CaBAs [C2/m], -2.4% biaxial strain in the (001) plane
functional: DFT (r2SCAN)
V/N: 21 Å^3/atom

scandia [No. 12], -3.6% uniaxial deformation along [001]
functional: rigid-ion Morse (force field)
V/N: 12 Å^3/atom
lab value: unstrained Sc2O3 (Ia-3): volume 11.96 Å³/atom (diffraction)